WC predicts that Br2GeI2Rb2 (space group I4/mmm) has an electron effective mass m* of 0.16 mₑ. GGA-PBEsol gives AlGd2Rh3 (space group R-3m) (at 5 GPa) a relative volume change of -3.257 %. v2-sregTM gives CrLi2O4Rb (space group I-42m) (spins alternating (110) planes) a maximum local spin moment of 0.887 μB. Measurements on S (R-3) at ambient pressure find a volume of 24.10 Å³/atom (diffraction). r2SCAN+D3(BJ) gives rhombohedral S (space group R-3) (at 8 GPa) an average volume per atom of 18 Å³ per atom.